First-principles data

According to r2SCAN+D3(BJ), W4Se5Te3 (space group P3m1) (-1% biaxial strain in the (0001) plane) has an elastic strain energy of 3.006 meV atom⁻¹ and an average in-plane stress (tensile positive) of -2.146 GPa. At the revTPSS level, AsRhS (space group Pmn2_1) (lattice parameters set to CoAsS values) shows a calculated energy gap of 0.32 eV. Experimentally, unstrained AsRhS (phase not stated) has a band gap of 1.2 eV. According to MACE-MPA-0+D3(BJ) (machine-learned potential), C9H9ClO3 (space group P2_1) (at a pressure of 2 GPa) (remark: doubtful: it relaxed to a cell whose proportions differ from the given one's by over 8%) has a volume of 9.5 Å³/atom. In experiments on C9H9ClO3 (P21) at ambient pressure, the volume is 10.29 Å³/atom (122 K, diffraction). At the r2SCAN level, YSn3N4 (space group P63/mmc) shows an electronic density of states near the Fermi level (within about 0.4 eV) of 0.083 states/eV per atom. At the PBEsol level, CoY (space group P6_3/mmc) shows an E_f of -0.14 eV atom⁻¹. At the LAK level, Ag2Mg3P2S (space group P4/mmm) (at a pressure of 4 GPa) shows an electronic density of states near the Fermi level (within about 0.2 eV) of 0.340 states/eV per atom. According to r2SCAN, Al2BaO6Zr (space group P2_1/c) has a minimum first-shell distance around Zr of 2.007 angstrom and a longest Zr bond length in the first coordination shell of 2.304 angstrom. According to HSE06, Cl3GeRb (space group R-3) has a volume of 39.3 Å³/atom. Experiment gives Cl3GeRb (P21/m) a volume of 30.86 Å³/atom (diffraction). At the HSE06 level, Ag3Al5IrRu (space group Cm) shows a calculated energy gap of 0.00 eV. According to r2SCAN, Be2Si (space group Fm-3m) has an electronic density of states near the Fermi level (within about 0.2 eV) of 0.120 states/eV per atom. At the r2SCAN level, Ir2NbO8V (space group Pmmm) (remark: doubtful: the cell isn't fully relaxed) shows an electronic density of states near the Fermi level (within about 0.4 eV) of 0.391 states/eV per atom, a spin polarization near the Fermi level of 29.07 % and a highest spin moment of any atom of 1.021 Bohr magnetons. According to rev-vdW-DF2, ordered InSe0.5S0.5 (space group P-3m1) has a volume of 28.4 Å³/atom. At the LDA level, NiTi (space group P31m) (at a pressure of 8 GPa) shows an electronic density of states near the Fermi level (within about 0.4 eV) of 1.114 states/eV per atom and a highest spin moment of any atom of 0.001 Bohr magnetons. According to r2SCAN, AgLuP2 (space group P4/nmm) has a calculated energy gap of 0.00 eV. According to vdW-DF, ordered RuGe0.5Si0.5 (space group P2_1) has an E_f of -0.24 eV atom⁻¹. At the PBEsol level, PbWO4 (space group I41/amd) shows a calculated energy gap of 3.45 eV. When PbWO4 (scheelite, I41/a) is measured, the band gap is 3.9 eV.